* trigonal europium magnesium hydride Eu₂MgH₆ (No. 164), low: 30, high: 60, field: 5: UppASD mean entropy change from 30 to 60 K in 5 T 12.1 J/(kg K), largest entropy change in 5 T 21.0 J/(kg K), Curie temperature by Monte Carlo 61 K; vs experiment: Curie temperature 31.6 K